PuAl2 (Fd-3m): theory against experiment

Density. Calculations give 8.24 g/cm³ with r2SCAN. Experiment gives 8.089 g/cm³ (X-ray density) and 8.06 g/cm³ (Cu2Mg type, X-ray).

Formation energy. Calculations give -0.478 eV/atom with r2SCAN. Experiment gives -142.3 kJ/mol, or -0.4915 eV/atom (formation enthalpy, solution calorimetry), -140 kJ/mol, or -0.49 eV/atom (formation enthalpy) and -141.9 kJ/mol, or -0.4902 eV/atom (formation enthalpy).

Lattice constant a. Calculations give 7.659 Å with PBEsol. In the lab it is 7.84 Å (MgCu2 type, Pu-rich).

Band gap. Calculations give 0.00 eV with r2SCAN. In the lab it is 0 eV (MgCu2 type, metallic, no gap).